Be$_{13}$AsTe$_{12}$ (P1), closely spaced dopants / r2SCAN+D3(BJ) / calculated width of the largest electronic gap close to E$_{F}$ 2.001 eV / calculated HOMO-LUMO gap 0.000 eV
Pd$_{13}$B$_{2}$ (P-1) / r2SCAN meta-GGA / D(E) averaged from about 0.4 eV below to about 0.4 eV above E$_{F}$ 0.941 states/eV per atom
V$_{3}$Ni$_{2}$ (Fmmm) / r2SCAN meta-GGA (remark: doubtful: the cells may differ in a second way, such as a distortion that only some of them made, so their differences needn't come from the stated change) / cell length b 3.719 Å
Ta$_{2}$W(110) surface (Cmcm), film 9.4 angstroms in thickness / PET-OMat-S (machine-learned potential) / surface energy 3.0 J/m^2
BiAlO$_{3}$, (001)-oriented slab, ~10 Å thick, indexed on the ordered crystal's axes, outermost Bi replaced by Ga / mBEEF / electron affinity χ 3.5 eV
Sr$_{3}$In$_{4}$Ga$_{2}$(010) surface (C2/m), film 4.9 angstroms in thickness / optB88-vdW (remark: doubtful: it includes the strain energy of another functional's geometry) / surface energy 0.7 J/m^2
Pb3SnSe4 (I4/mmm), neutral Li interstitial, 32-atom cell, from the pure elements / r2SCAN meta-GGA / formation energy E$_{f}$ -0.4 eV
Sc$_{2}$Ga$_{3}$AlN$_{6}$(100) surface (C2/m), film 13.6 angstroms in thickness / r2SCAN meta-GGA / surface energy 2.3 J/m^2
Sn$_{3}$GeSi$_{10}$ (R3m), neutral vacant tin site (VSn) (site 1 of 3), supercell of 42 atoms / r2SCAN meta-GGA (remark: doubtful: a label or description may not fit the structure that was computed) / average nearest-neighbor outward relaxation at the defect site -0.752 Å
ordered Zr$_{0.5}$Ti$_{1.5}$VC$_{3}$ (C2/m) / MACE-MPA-0 (machine-learned potential) / Hill shear modulus 177.1 GPa / Young's modulus (Voigt–Reuss–Hill average) 435.5 GPa / ν (Hill average) 0.230 / polycrystalline longitudinal elastic wave velocity v$_{l}$ 9.553 km s⁻¹ / speed of sound (shear waves, polycrystal) 5.659 km s⁻¹ / θ$_{D}$^el 859.6 K
TaCl$_{4}$ (C2/m), neutral interstitial tantalum (Ta$_\text{i}$), supercell of 40 atoms / DFT-LDA / M$_{tot}$ per cell 0.998 μB / maximum local spin moment 0.181 μB
TiNb$_{3}$C$_{2}$N$_{2}$ (I4/mmm) / DFT (PBEsol) (remark: without LO-TO splitting) / maximum zone-center phonon frequency (no LO-TO splitting) 604 cm^-1
Nb$_{2}$Sn$_{3}$S$_{6}$Se$_{4}$ (P1), vanadium-on-tin substitution (next to 4 S and 2 Se), 1 out of 6 / B3LYP (remark: doubtful: the moment doesn't fit the electron count, so bands are partly filled on this k-mesh) / calculated HOMO-LUMO gap 0.000 eV / M$_{tot}$ per cell 2 μB / maximum local spin moment 1.776 μB
AlSb(010) surface (Cm), film 4.8 angstroms in thickness / WC (remark: doubtful) / D(E) averaged from about 0.2 eV below to about 0.2 eV above E$_{F}$ 0.340 states/eV per atom
L12 TiAl$_{3}$ (Pm-3m), indium-on-titanium substitution (InTi), 1 out of 8 / DFT (PBEsol) / substitution energy 2.8 eV
Sr2PdNi3As4 (P-4m2), neutral As interstitial, 30-atom cell, from the pure elements / BEEF-vdW (remark: doubtful: it includes the strain energy of another functional's geometry) / formation energy E$_{f}$ 2.6 eV
Ti$_{3}$TaGe$_{2}$Si$_{6}$ (C222), neutral silicon antisite on the germanium site (SiGe), 24-atom host supercell, chemical potentials taken from the elemental phases / DFT (PBEsol) / formation energy E$_{f}$ -0.3 eV
ThNF (R-3m), tantalum-on-thorium substitution (TaTh), 1 out of 8 / r2SCAN meta-GGA / calculated width of the largest electronic gap close to E$_{F}$ 2.226 eV / calculated HOMO-LUMO gap 0.586 eV [experiment: undoped ThNF (R-3m): band gap = 3.0 eV (approximate experimental value)]
BaLa5Sb6 (C2/m), (010) surface, 20.8 Å film / HSE06 hybrid DFT (remark: doubtful: it includes the strain energy of another functional's geometry) / surface energy 0.8 J/m^2
Ta4Mo5 (I4/mmm) / PET-MAD-S 1.6 (machine-learned potential) / Hill shear modulus 78.67 GPa / Young's modulus (Voigt–Reuss–Hill average) 204.6 GPa / elastic stiffness c11 277.6 GPa / elastic stiffness c12 130.2 GPa / elastic stiffness c13 107.0 GPa / elastic stiffness c33 292.2 GPa
SnS$_{2}$ (R-3m), chromium-on-tin substitution (CrSn) (site 1 of 2), 1 out of 12 / PET-OMat-S (machine-learned potential) (remark: doubtful: it includes the strain energy of another functional's geometry) / substitution energy 0.0 eV
Ga$_{2}$Sn$_{2}$Bi (I4/mmm), neutral vacant gallium site (VGa), supercell of 25 atoms / DFT-LDA (remark: doubtful: the cells may differ in a second way, such as a distortion that only some of them made, so their differences needn't come from the stated change) / D(E) averaged from about 0.4 eV below to about 0.4 eV above E$_{F}$ 0.464 states/eV per atom
roquesite (CuInS$_{2}$), arsenic-on-indium substitution (AsIn), 1 out of 8 / PET-OMat-S (machine-learned potential) / substitution energy 2.0 eV
MgGa$_{5}$(110) surface (C2/m), film 7.3 angstroms in thickness / DFT-LDA / work function Φ 4.1 eV
MgVN$_{2}$(10-10) surface (R-3m), film 6.7 angstroms in thickness / HISS / maximum local spin moment 1.437 μB
Ti$_{4}$AlCNO (Imm2) / r2SCAN meta-GGA / density 4.664 g cm⁻³ / ⟨d$_{NN}$⟩ 2.186 Å / unit cell dimension a 2.998 Å / cell length b 23.84 Å / c 5.191 Å / average nearest-neighbor distance around C (CN = 6) 2.078 Å
NbIr3 (Pm-3m), (311) surface, 5.9 Å film / PET-MAD-S 1.6 (machine-learned potential) / surface energy 3.4 J/m^2
TiMo7 (P4/mmm), neutral Mo vacancy (site 4 of 4), 32-atom cell, Ti-rich / r2SCAN+D3(BJ)-ATM / formation energy E$_{f}$ 3.6 eV
3C-SiC (F-43m), Mg substituting for Si, 1 in 27 / OFR2 (remark: doubtful: it includes the strain energy of another functional's geometry) / substitution energy 4.0 eV
Ti4NbGa3 (I4/mmm) / PET-OMAD-S (machine-learned potential) / lowest ω$_{opt}$(Γ) (< 0 if imaginary) 97.35 cm^-1
Ti$_{8}$Zn(001) surface (I4/mmm), film 5.9 angstroms in thickness / DFT (PBEsol) / D(E) averaged from about 0.2 eV below to about 0.2 eV above E$_{F}$ 1.485 states/eV per atom
Ru$_{2}$CoCu(11-20) surface (P-6m2), film 5.2 angstroms in thickness / r2SCAN meta-GGA / surface energy 2.5 J/m^2